DFT results

formula, symmetry, system, method, result, measured
15R-zinc sulphide, -, "uniaxial [0001] strain of +1.5%, laterally clamped", r²SCAN, orientationally averaged effective hole mass (harmonic average) 0.477 m₀; ΔE vs. the undeformed cell 1.879 meV per atom; uniaxial stress (tension positive) 2.229 GPa, unstrained ZnS (phase not stated): hole mass = 0.58 m_e
N-niobium(V) oxide, No. 12, +1% biaxial strain parallel to (001), HISS, average electron effective mass 0.71 m₀, unstrained Nb2O5 (phase not stated): electron mass = 3 m_e (density-of-states)
Cd2CuPd5, No. 139, keeping the AgPd5Cd2 lattice, LDA, D(E) averaged from about 0.2 eV below to about 0.2 eV above EF 0.658 states/eV per atom, -
MnCo2B4, Immm, spins parallel, HSE, highest spin magnetic moment among all atomic sites 2.771 μB, -
AsGaIn6P2Sb4, No. 8, -, PET-MAD-S 1.6 (machine-learned potential), volume 30 A^3/atom, -
BPd2, No. 140, keeping the Co2B lattice, GGA-PBEsol, D(E) averaged from about 0.4 eV below to about 0.4 eV above EF 0.318 states/eV per atom; G_Hill 197.9 GPa; Young's modulus (Voigt–Reuss–Hill average) 554.3 GPa; elastic constant C11 1194 GPa; elastic constant C12 861.0 GPa; elastic constant C13 753.3 GPa, -
C4VWZr2, No. 166, keeping the VWTi2C4 lattice, r²SCAN, D(E) averaged from about 0.2 eV below to about 0.2 eV above EF 0.315 states/eV per atom, -
delafossite silver gallium oxide, No. 166, "ε_[0001] = +1.6%, uniaxial", LAK, volume 13 A^3/atom, "unstrained AgGaO2 (Pna21): volume = 13.59 Å³/atom (293 K, diffraction)"
In3Ru, No. 136, "uniaxial [100] strain of -2.4%, laterally clamped", GGA-PBEsol, ΔE vs. the undeformed cell 7.184 meV per atom; uniaxial stress (tension positive) -4.343 GPa, -
Mg3Pb3Se5Te, No. 156, keeping the Mg3Cd3Se5Te lattice, GGA-PBEsol, average electron effective mass 0.46 m₀, -
Cu3Pt, No. 25, -, revTPSS, reflectance (589 nm) 62.84 %; real part of the complex refractive index at 589 nm 2.468; absorption index k at 589 nm 3.813; real part of the complex refractive index at 193 nm 1.335; absorption index k at 193 nm 1.639, -
lanthanum fluoride, No. 194, -, GW (G0W0 from PBEsol), strong-absorption onset (α = 10 μm⁻¹) 11.10 eV; reflectance (589 nm) 5.078 %; real part of the complex refractive index at 589 nm 1.582; absorption index k at 589 nm 0.000; real part of the complex refractive index at 193 nm 1.657; absorption index k at 193 nm 0.000, "LaF3 (P-3c1): refractive index = 1.592 (single crystal, at 1064 nm, 300 K)"